First-principles data

Crystal & Symmetry & Case & measured & Method & Remark & Result \\
\hline
Hf$_{2}$N$_{2}$Te & P6$_{3}$/mmc, no. 194 & - & - & r2SCAN meta-GGA & - & density 10.43 g/cm³; cohesive energy 6.55 eV/atom; states at Fermi level 0.071 per eV per atom \\
SrNiO3 & C2/m & - & - & r²SCAN+U & - & energy of formation -1.82 eV per atom \\
Mg-Pt compound MgPt & P6$_{3}$/mmc, no. 194 & - & - & r2SCAN meta-GGA & - & density 9.70 g/cm³; energy above competing phases 259 meV/atom; cohesive energy 4.35 eV/atom; states at Fermi level 0.24 per eV per atom \\
SnSeS & F-43m, no. 216 & $\mathrm{Ag_{i}}$ & - & r²SCAN+rVV10 & - & volume that one added Ag atom takes up 12.7 Å³; change of the cell's net moment with one Ag atom added 0.00 μB \\
HfGe$_{4}$O$_{10}$ & Pbcn, no. 60 & - & - & r2SCAN meta-GGA & - & volume 10.2 Å³ per atom \\
LiBi$_{4}$S$_{7}$ (lithium bismuth sulfide) & P-3m1, no. 164 & - & - & r²SCAN+rVV10 & - & density 6.09 g/cm³; cohesive energy 3.26 eV/atom; states at Fermi level 0.515 per eV per atom \\
La$_{3}$Si (lanthanum silicide) & Cmcm, no. 63 & (111) surface & - & r2SCAN meta-GGA & - & surface energy 0.76 J/m² \\
VRe$_{3}$C$_{2}$ (vanadium rhenium carbide) & P6$_{3}$/mmc, no. 194 & - & - & GGA-PBEsol & - & energy of formation -0.19 eV per atom \\
KSr3Ir8 & R32 & - & - & r2SCAN meta-GGA & - & shear modulus 24 GPa; Young's modulus 66 GPa \\
NaWS$_{3}$ (sodium tungsten sulfide) & P-1, no. 2 & (010) surface & - & r²SCAN+rVV10 & - & surface energy 0.25 J/m² \\
Ag2MgHf3Se8 & R-3m & (0001) surface, slab: large & - & the study of adsorption in HSE06+D4 (starting from r²SCAN's structures) & - & adsorption energy of CO by HSE06+D4 -0.60 eV \\
Li9Co8Al19 & P-31m & (10-10) surface, no spin & - & r2SCAN meta-GGA & - & surface energy 1.40 J/m² \\
Na2Sr7O8 & P-3m1 & - & - & r²SCAN+rVV10 & - & density 4.70 g/cm³; energy above competing phases 8 meV/atom; cohesive energy 5.02 eV/atom \\
CsLa$_{2}$Te$_{3}$ (cesium lanthanum telluride) & P6$_{3}$/mmc, no. 194 & - & - & r²SCAN+rVV10 & - & volume 39.3 Å³ per atom \\
Th-Pt-Sn compound Th$_{10}$Pt$_{8}$Sn$_{5}$ & P4/mbm, no. 127 & - & - & r2SCAN meta-GGA & - & computed band gap 0.00 eV \\
Ni$_{4}$Co$_{2}$Th$_{2}$CsSi$_{4}$As$_{2}$ & I4/mmm, no. 139 & - & - & r2SCAN meta-GGA & - & density 7.37 g/cm³; energy above competing phases 100 meV/atom; cohesive energy 4.99 eV/atom; states at Fermi level 0.55 per eV per atom \\
NiCr$_{2}$O$_{7}$ (nickel chromium oxide) & R-3, no. 148 & - & - & r²SCAN+U+rVV10 & - & energy of formation -1.50 eV per atom \\
SiTeS & Pnnn, no. 48 & - & - & r²SCAN+D4 & - & volume 30.2 Å³ per atom \\
In4Al3N7 & P3 & N vacancy & - & the study of a defect in DD-RSH-CAM (with r²SCAN+rVV10's lattice and size correction) & - & distance of the anion vacancy's deepest level from a band edge, by DD-RSH-CAM 0.50 eV \\
SiCH2 & No. 156 & - & - & r2SCAN meta-GGA & - & density 1.66 g/cm³; energy above competing phases 57 meV/atom; cohesive energy 4.41 eV/atom \\
K$_{2}$Ba$_{3}$O$_{4}$ (potassium barium oxide) & R-3m, no. 166 & - & - & HSE06 hybrid DFT & - & computed band gap 3.55 eV \\
CsLaRu$_{4}$As$_{4}$ (cesium lanthanum ruthenium arsenide) & Cmmm, no. 65 & - & - & r2SCAN meta-GGA & - & density 7.67 g/cm³; energy above competing phases 106 meV/atom; cohesive energy 4.71 eV/atom; states at Fermi level 0.32 per eV per atom \\
Al$_{2}$Hg$_{3}$Mg$_{2}$Li$_{2}$S$_{9}$ & P1, no. 1 & - & - & r²SCAN+rVV10 & - & energy above competing phases 44 meV/atom \\
Y$_{15}$ThN$_{16}$ (yttrium thorium nitride) & Im-3m, no. 229 & - & - & r2SCAN meta-GGA & - & shear modulus 124 GPa; Young's modulus 300 GPa \\
BiPb$_{2}$TlCs$_{4}$F$_{12}$ & R-3, no. 148 & - & - & r²SCAN with spin-orbit coupling & - & share of Rashba's pattern in the conduction edge's spins in r2SCAN 0.00 %; valley splitting of the valence edge in r2SCAN 0.000 meV \\
CuO & P-1 & - & - & r²SCAN+U+rVV10 & - & net moment 0.06 μB per atom \\
MnNi15Cu4 & P-1 & - & - & r2SCAN meta-GGA & the magnetic order is undecided & largest atomic moment 3.62 μB; magnetisation 0.75 T; size of the spin polarisation at Fermi level 65 %; lead of parallel spins over the best other order 3 meV per magnetic atom \\
SiS$_{2}$ & P2$_{1}$/c, no. 14 & - & SiS2 (I-42d): volume = 21.34 Å³/atom (diffraction) & r²SCAN+D4 & - & volume 23.1 Å³ per atom \\
Sc$_{6}$Hf$_{2}$N$_{7}$ (scandium hafnium nitride) & P3m1, no. 156 & dilute O impurity & - & r2SCAN meta-GGA & - & heat of solution of O on N's site -7.06 eV; heat of solution of O on N's site at saturation -0.05 eV; change of volume by one atom of O on N's site -1.4 Å³ \\
GaSn2Br5 & Cmcm & (001) surface & - & r2SCAN meta-GGA & - & surface energy 0.06 J/m² \\
Ni5PtZn2 & P-4m2 & (111) surface & - & r2SCAN meta-GGA & - & work function 4.57 eV \\
NaSbTe2 & R-3m & - & NaSbTe2 (alloy, Fm-3m): band gap = 0.47 eV & r²SCAN+rVV10 & - & computed band gap 0.98 eV \\